Calculated properties

Compound, Symmetry, System, Functional, V/N [A^3/atom], measured
ordered CsBaCl₂.₅Br₀.₅, Cmmm, -, PET-OMAD-S (machine-learned potential), 43, -
NaLi2H3, P-3m1, -1% uniaxial strain along [11-20], PBEsol, 10, -
Si₂GeN₄, P2₁/m, -, MACE-MPA-0 (machine-learned potential), 11, -
ZnMn₂Se₄, Fd-3m, -, MACE-MPA-0 (machine-learned potential), 22, -
Ta₃Zr₂NbN₃, Cm, +1% biaxial strain parallel to (001), r²SCAN, 14, -
ordered In₀.₅Ga₀.₅As, Cm, -, PET-MAD-S 1.6 (machine-learned potential), 26, -
InLiO, P4/mmm, -1.6% biaxial strain in the (110) plane, PET-MAD-S 1.6 (machine-learned potential), 13, -
GdTlMo₂O₈, P4/nnc, -, PBE+U, 16, -
Au₂HgSn, P-6m2, under 2 GPa pressure, LDA, 21, -
HP3-silicon disulfide, -, +1.5% biaxial strain parallel to (001), PBE+D3(BJ), 21, unstrained SiS2 (I-42d): volume = 21.34 Å³/atom (diffraction)
In2GaN3, P3m1, -, PBE, 15, -
CuPt-ordered InGaSb2, R3m, -, PBEsol, 32, -
BaSrScTaO₆, F-43m, -, MACE-MPA-0 (machine-learned potential), 14, -
double perovskite Ba₂CoMoO₆, -, -, SevenNet-0 (machine-learned potential), 14, volume = 13.22 Å³/atom (diffraction)
Cu₃BiP₂Cl₂, Fmm2, -, PBE, 21, -
ordered NiSi₀.₂₅Ge₀.₇₅, Pm, -, LDA, 13, -
Sr2TiNbO6, P4/mmm, -, MACE-MPA-0 (machine-learned potential), 13, -
ScBN₂, Pmmn, -, rev-vdW-DF2, 10, -
ordered CrW₀.₅Mo₀.₅N₂, Cm, +2.4% biaxial strain parallel to (100), LAK, 10, -
WMo₂N₃, C2/m, +1% biaxial strain parallel to (001), PET-MAD-S 1.6 (machine-learned potential), 10, -
PtNiAl₃, P3m1, -, revPBE, 15, -
TaW₂Mo₂C₅, P-6m2, -, PET-OMat-S (machine-learned potential), 11, -
Ti₅W₃C₄, R3m, -, PBEsol, 13, -
GeGaSb₃Te₇, P3m1, -, rev-vdW-DF2, 30, -